First-principles data

* zinc(II) selenide [P3m1, trigonal]: GGA-PBEsol atomic volume 22.4 A^3/atom; vs measured: ZnSe (F-43m): volume 22.55 Å³/atom (diffraction)
* Sc3Ru2Tl [P4/mmm, tetragonal]: PET-OMAD-S (machine-learned potential) atomic volume 18.0 A^3/atom
* B2 TiCo [Pm-3m, cubic], biaxially strained by +1% in the (110) plane: LDA net magnetic moment μ 0.00 μB per atom
* Cs2MgH4 [I4/mmm, tetragonal]: vdW-DF2 formation energy per atom -0.37 eV per atom